Calculated properties

| compound | symmetry | case | method | remark | result | expt. |
|---|---|---|---|---|---|---|
| double perovskite Ba2CoMoO6 | - | - | SCAN | - | degree of spin polarisation around E$_F$ -100 %; max. atomic spin moment m$_s$ 2.698 μ_B | ordered moment = 2 μB (for Co, 4 K, neutron diffraction) |
| Co5Mo3 | R32 | on the lattice of W5Mo3 | DFT-PBEsol | - | degree of spin polarisation around E$_F$ -11.65 %; max. atomic spin moment m$_s$ 1.122 μ_B | - |
| Mn2 O3 S3 Y2 | P-4m2 | - | DFT-PBEsol | doubtful | degree of spin polarisation around E$_F$ -11.28 % | - |
| Lu1 O3 V1 | Pm-3m | on the lattice of PrVO3 | DFT-PBEsol | doubtful | degree of spin polarisation around E$_F$ 24.85 %; max. atomic spin moment m$_s$ 0.406 μ_B | unstrained Lu1 O3 V1 (Pnma): ordered moment = 1.2 μB (single crystal, for V, single-crystal neutron diffraction and spherical neutron polarimetry) |
| CaIrO3 | Cmcm | - | DFT-PBEsol | - | degree of spin polarisation around E$_F$ -7.44 % | - |
| anti-ThCr2Si2-type Er2BiO2 | I4/mmm | at 12 GPa | rSCAN | - | degree of spin polarisation around E$_F$ -94.52 %; max. atomic spin moment m$_s$ 2.805 μ_B | - |
| O6 Ru1 Sr2 Ti1 | P4/mmm | - | DFT (r2SCAN) | doubtful | degree of spin polarisation around E$_F$ -83.79 %; max. atomic spin moment m$_s$ 1.412 μ_B | - |
| Se4 Sn1 V1 | - | sheet, +2% uniaxial strain along a shortest lattice vector, other dimensions held | DFT-PBE | doubtful | degree of spin polarisation around E$_F$ 59.57 %; max. atomic spin moment m$_s$ 0.953 μ_B | - |
| Bi2 Fe1 O6 Ru1 | R3 | -2% biaxial strain in the (0001) plane | DFT-PBEsol | - | degree of spin polarisation around E$_F$ 27.28 %; max. atomic spin moment m$_s$ 3.593 μ_B; strain energy per atom 6.845 meV per atom; mean in-plane normal stress in the tension-positive convention -4.338 GPa | - |
| Mo1 S2 Se2 V1 | P3m1 | -0.75% biaxial strain in the (0001) plane | PBE+D3(BJ) | - | degree of spin polarisation around E$_F$ -32.48 %; max. atomic spin moment m$_s$ 0.703 μ_B; strain energy per atom 1.593 meV per atom; mean in-plane normal stress in the tension-positive convention -1.726 GPa | - |
| Co4 N1 | P-43m | - | DFT-PBE | - | degree of spin polarisation around E$_F$ -35.25 %; max. atomic spin moment m$_s$ 1.098 μ_B | Co4 N1 (Pm-3m): ordered moment = 1.75 μB (film, for Co, 17 K, polarised neutron reflectivity at 0.5 T) |
| Ag3 Co3 Fe2 | P4mm | - | DFT-PBE | doubtful | degree of spin polarisation around E$_F$ -52.03 % | - |
| Co1 Ru1 | R-3m | - | SCAN | not the ground state; doubtful | degree of spin polarisation around E$_F$ -1.68 %; max. atomic spin moment m$_s$ 1.849 μ_B | - |
| Ba2 F2 Fe2 O1 S2 | I4/mmm | - | DFT-PBEsol | doubtful | degree of spin polarisation around E$_F$ -56.11 % | - |